Calculated properties

Pb5HgS6 in C2/m, +0.8% biaxial strain in the (001) plane by DFT (PBEsol) -> mean electron mass 0.20 m_e
FMnO in P41212, no. 92 by OFR2 (remark: not the ground state) -> largest spin moment on one atom 3.726 μB
CuOF in C2/m by PBEsol+SOC (remark: doubtful: the run may have ended in a false, metastable or unconverged electronic or spin state) -> density of states within about 0.2 eV of the Fermi level 0.898 states/eV per atom, largest spin moment on one atom 0.000 μB
GeTa in P63/mmc, no. 194 by AM05 (remark: doubtful: it includes the strain energy of another functional's geometry) -> energy of formation -0.20 eV/atom
Nb2PdTa8 in C2/m, no. 12, uniaxially strained by -1.6% along [010] by r2SCAN meta-GGA -> longest distance from Nb to its first shell of neighbours 2.846 Å, mean transverse strain 0.594 %
GaSiSnY in P4/mmm, no. 123, keeping the YGaSiGe lattice by r²SCAN+SOC -> density of states within about 0.2 eV of the Fermi level 0.410 states/eV per atom
Al3GeMnSiY3 in P-6, no. 174, NM calculation by DFT-LDA -> density of states within about 0.4 eV of the Fermi level 0.757 states/eV per atom
6H-SZn, uniaxially strained by -3% along [11-20] by HSE06 hybrid DFT (remark: doubtful: the cell may not be fully relaxed) -> volume 19.7 Å³/atom; vs experiment: unstrained SZn (16-layer polytype, P63mc): volume 19.78 Å³/atom (diffraction)
Hf6N2TiZr in P4/mmm, no. 123 by SevenNet-l3i5 (machine-learned potential) -> lowest optical phonon at the zone centre (negative if imaginary) 45.99 cm⁻¹
Hf5S2Se6Te2 in P3m1, no. 156, (0001) in-plane biaxial strain of -1.2% by rev-vdW-DF2 -> volume 24.8 Å³/atom
AsO6SbSr in P312, no. 149, +3% [1-100]/[0001] shear strain by HSE06+BSE -> median energy of the optical transitions 9.409 eV
MgPbHg6Se8 in Pm by DFT (PBEsol) -> median energy of the optical transitions 3.160 eV